Within rev-vdW-DF2, a neutral W self-interstitial in WMoSe₂Te₂ (P3m1) (+2.25% biaxial strain in the (0001) plane, 24-atom supercell) (remark: doubtful) is found to have a M_tot per cell of 0.263 μB and a highest spin magnetic moment among all atomic sites of 0.168 μB. Within rev-vdW-DF2, the TaNbC(112̄0) surface (P3m1) (6.2 Å thin film) is found to have a work function of 3.81 eV. A neutral Zn-on-Si antisite (site 2 of 2) in ZnSiO3 (Imm2) (30-atom cell) was studied in PBEsol (remark: doubtful: the moment doesn't fit the electron count, so bands are partly filled on this k-mesh), where its M_tot per cell equals 1.55 μB and its highest spin magnetic moment among all atomic sites equals 0.102 μB. Within PBEsol, B₂PN (Cm) is found to have a mass density of 3.243 g/cc, an average nearest-neighbor distance of 1.682 Å, a cell parameter a of 5.000 Å, a length of lattice vector b of 8.608 Å, a c of 4.754 Å and a ∠(a, c) of the conventional cell of 90.12 °. Sr₂HfZrO₆ (I4/m) was studied in MACE-MPA-0 (machine-learned potential), where its lowest zone-centre optic mode frequency (negative when imaginary) equals -84.95 cm-1. The (0001) surface of Pt2Al3 (P-3m1) (5.2 Å film) was studied in PBEsol, where its average DOS within approximately ±0.2 eV of the Fermi level equals 0.318 states/eV per atom. the ordered Mg₀.₅Cd₀.₅Te(112̄0) surface (P3m1) (6.8 Å thin film) was studied in HSE06@PBE, where its calculated E_gap equals 2.99 eV. Within PBE, Ga substituting for Si in α-cristobalite SiO2 (P41212) (1 in 8) (remark: doubtful: it includes the strain energy of another functional's geometry) is found to have an energy of substitution of 5.75 eV. A nanosheet of plumbous bromide (P3m1) (number of layers: 1) was studied in LDA, where its valence band maximum below the vacuum level equals 7.37 eV. In experiments on TiSi2 (Fddd), the work function is 4 eV. Within PBEsol, the (001) surface of C54 TiSi2 (Fddd) (8.5 Å film) is found to have a work function of 3.78 eV. ordered In₁.₅Al₀.₅O₃ (R3) was studied in SevenNet-0 (machine-learned potential), where its VRH shear modulus G equals 64.17 GPa, its Young's modulus E in the Hill approximation equals 169.8 GPa, its elastic stiffness constant C11 equals 278.1 GPa, its elastic stiffness constant C12 equals 141.5 GPa, its elastic stiffness constant C13 equals 103.7 GPa and its elastic stiffness constant C33 equals 212.4 GPa. A (001) film of TiO2 (about 14 Å thick) was studied in PBEsol, where its cell parameter a equals 3.719 Å, its length of lattice vector b equals 5.911 Å, its average nearest-neighbor distance equals 1.833 Å and its separation of the outermost nuclei along the surface normal equals 12.23 Å. Mg₂ZnHgSeTe₃ (Pm) was studied in PBE+D3(BJ), where its mean atomic volume equals 30.3 Å³ per atom. Within PBE, the MnP-type nickel monogermanide(010) surface (3.5 Å thin film) is found to have a surface energy per unit area of 1.18 J m⁻². Neutral antisite Mg on the Zn sublattice in CdMgZn₂Se₂Te₂ (Cmm2) (32 atoms/cell) was studied in PBE, where its mean outward NN displacement Δr around the defect equals 0.090 Å and its max. displacement of host atoms equals 0.105 Å. As measured, GaN (P63mc) has a formation enthalpy of -100 kJ/mol. gallium mononitride (R3̄m) was studied in PET-OMat-S (machine-learned potential), where its heat of formation equals 0.01 eV/atom. Within PET-OMAD-S+D3(BJ) (machine-learned potential), Sn₃S₄Se₂ (Cm) (remark: without LO-TO splitting) is found to have an ω_max(Γ) of 316 cm-1. Within PBEsol+D3, a neutral S vacancy (next to 3 Al and 1 Ga) in GaAlS3 (C2/m) (30-atom cell, from the pure elements) (remark: doubtful: it includes the strain energy of another functional's geometry) is found to have a ΔE_f of 3.09 eV. Within PBEsol, Sr₂ZrTiO₆ (Fm3̄m) is found to have an ε_∞ (isotropic average) of 5.348, a mean long-wavelength refractive index of 2.313 and a birefringence n_∥ − n_⊥ relative to the optic axis of 0.000. Within PBE+D3(BJ), a nanosheet of ordered InSe₀.₅S₀.₅ (P6₃mc) (number of layers: 1) (remark: doubtful) is found to have an E_vac − E_CBM of 4.56 eV. BaSr₂Zr₂Nb₂O₁₂ (R3m) was studied in SevenNet-l3i5 (machine-learned potential), where its heat of formation equals -2.98 eV/atom. Within r²SCAN, Mg₄Ag₃Au (Im3̄m) is found to have an average DOS within approximately ±0.4 eV of the Fermi level of 0.271 states/eV per atom. Within PBEsol, the Ti₂Ni₂GeSi(100) surface (Pmn2₁) (5.5 Å thin film) is found to have a surface energy per unit area of 2.63 J m⁻². Within PBEsol, the (110) surface of TiSnS4 (Imma) (5.0 Å film) is found to have an E_vac − E_CBM of 5.29 eV. Within PET-MAD-S 1.6 (machine-learned potential), YScAl₃N₅ (Imm2) is found to have a heat of formation of -1.48 eV/atom. A P atom occupying a S lattice site (site 3 of 5) in Zn₆S₅Se (P3m1) (sublattice concentration 1/20) was studied in PBEsol (remark: doubtful), where its energy of substitution equals 2.17 eV. the K₂HCl(112̄0) surface (R3̄m) (6.4 Å thin film) was studied in r²SCAN, where its calculated E_gap equals 3.42 eV. Within PBE+D3(BJ), SiPb (P6₃mc) (remark: doubtful) is found to have an average DOS within approximately ±0.2 eV of the Fermi level of 0.064 states/eV per atom. As measured, bulk Si3N4 (amorphous) has a band gap of 5.0 eV (298 K). the beta-trisilicon tetranitride(0001) surface (7.3 Å thin film) was studied in PBE0@PBE, where its calculated E_gap equals 4.02 eV. RuNi (P4/mmm) was studied in PBE, where its heat of formation equals 0.16 eV/atom. Within HSE06+D3(BJ), a nanosheet of Ga₃Te₂Se is found to have a calculated E_gap of 2.15 eV. Nb₃AlCN₃ (Pmm2) was studied in r²SCAN, where its mean atomic volume equals 10.4 Å³ per atom.